Calculated properties

* BNaO2 (space group Cmc21, orthorhombic): HSE06 lattice constant a 4.090 Å, length of lattice vector b 11.56 Å, c-axis lattice parameter 4.458 Å, mass density 2.074 g/cm³, average nearest-neighbour interatomic distance 1.580 Å, shortest bond length from Na to its first coordination sphere 2.280 Å; vs observed: BNaO2 (hexagonal, R-3c): density 2.464 g/cm³
* 2H-AgAlO2, biaxial ε_∥ = +2%, (0001) plane: r2SCAN lattice strain Δd/d_0 of the (0001) planes -0.536 %
* Ba3BeN2O (space group P4/mmm, tetragonal): BLYP average electron effective mass 0.56 m0
* PtTa (space group Amm2, orthorhombic), fixed MoPt cell: PBEsol frequency of the lowest Γ-point optical mode (negative values denote imaginary frequencies) 100.7 1/cm
* CPbSi8 (space group R3m, rhombohedral): r2SCAN formation energy from the elements 0.4 eV atom⁻¹
* KTiF2Cl2 (space group P4/mmm): r2SCAN spin polarization around the Fermi energy 99.54 %, maximum site-projected spin moment 0.768 μ_B
* Se2Ta (space group R-3m, rhombohedral), +1.12% shear, axes [1-100] and [11-20]: rev-vdW-DF2 frequency of the lowest Γ-point optical mode (negative values denote imaginary frequencies) 147.0 1/cm
* YOsH6 (space group R-3m): HSE06 total magnetic moment per atom 0.1 μ_B/atom
* Au2BaSnSr (space group C2, monoclinic): BEEF-vdW density of states within about 0.4 eV of the Fermi energy 0.404 states/eV per atom, enthalpy of mixing ΔH_mix from the Immm end members Ba2Au2Sn and Sr2Au2Sn 8.249 meV per atom
* CoNi3Ga4Ge4 (space group I-42m), -2.4% uniaxial strain along [110]: r2SCAN (remark: without LO-TO splitting) highest optical phonon frequency at Γ 272 1/cm
* Zn3Te2Cl2 (space group I213): PBEsol+D3 frequency of the lowest Γ-point optical mode (negative values denote imaginary frequencies) 30.78 1/cm
* Ga2Al2N3P (space group P3m1): AM05 calculated E_g 0.0 eV
* Ga5InP6 (space group Pmm2, orthorhombic): PBEsol formation energy from the elements -0.4 eV atom⁻¹
* CdCl3Rb (space group P63/mmc, hexagonal): rev-vdW-DF2 (remark: doubtful: it includes the strain energy of another functional's geometry) formation energy from the elements -1.6 eV atom⁻¹; vs observed: CdCl3Rb (Pnma): formation enthalpy -856.3 kJ/mol, or -1.775 eV per atom (by solution calorimetry)
* C3Si3Sn2 (space group Pm, monoclinic): rSCAN calculated E_g 0.0 eV
* CSc6Sn2 (space group P-3m1, trigonal), fixed Sc6Sn2O cell: HSE06 calculated E_g 0.0 eV